First-principles data

According to r²SCAN, TlHF2 in R-3m (-0.5% uniaxial strain along [0001]) has a static εr of 21.0.
At the GGA-PBEsol level, In2B2O4SeS in Cm shows a static εr of 12.1.
At the r²SCAN level, BaAl2O4 in P6322 (+1.8% shear strain between [1-100] and [0001]) shows a static εr of 11.9.
At the GGA-PBEsol level, Ba4SrN2S2 in C2/m (remark: doubtful) shows a static εr of 22.4.
At the r²SCAN level, AgMgBO3 in P-1 shows a static εr of 8.0.
At the GGA-PBEsol level, K2CaCl4 in C2/m shows a static εr of 6.6.
At the GGA-PBEsol level, Sr2SeH2 in I4/mmm (+6.75% shear strain between [110] and [001]) shows a static εr of 13.2.
According to r²SCAN, CaZrO3 in R-3 has a static εr of 14.2. Measurements on CaZrO3 (orthorhombic perovskite, Pnma) find a static permittivity of 30.
According to GGA-PBEsol, Al4GeSb2Te in I-42m (remark: doubtful) has a static εr of 13.8.
At the SOGGA level, La2Se3 in R-3c shows a static εr of 16.9.
At the GGA-PBEsol level, Mg2Zn2CdO5 in Cm (remark: doubtful) shows a static εr of 8.7.
According to r²SCAN+D3(BJ), Ca2TeF2 in Fmmm has a static εr of 13.1.
According to r²SCAN, Sr4Br3Cl5 in Pm (+3.6% shear strain between [100] and [010]) has a static εr of 6.0.
According to r²SCAN, γ-TaNO (-3% [001] uniaxial strain) has a static εr of 37.3.
At the r²SCAN level, CaGe4O9 in C2 (+0.5% biaxial strain in the (010) plane) shows a static εr of 11.8.
According to r²SCAN, GaS in Pnnm has a static εr of 10.2. In the lab, GaS (P63/mmc) shows a static permittivity of 8.63 (average over crystal directions).